Simulation summary

1. rock-salt LiCl: DFT (PBE) cell length a 5.154 Å; vs experiment: a = 5.14 Å (cubic, 298 K, asymmetric X-ray film method)
2. Mg7Si4O14(OH)2 in C2, No. 5: revTPSS average volume per atom 9.4 Å³/atom; vs experiment: Mg7Si4O14(OH)2 (Pmma): volume 9.28 Å³/atom (diffraction)
3. CaV2O6 in C2/m, No. 12: optB86b-vdW E_form -2.76 eV/atom; vs experiment: formation enthalpy -2330 kJ/mol (298 K)
4. defect stannite HgIn2Te4: B3LYP electronic dielectric constant 8.81; vs experiment: electronic permittivity 8.57 (defect stannite, single crystal, in the basal plane, 300 K, infrared reflectivity)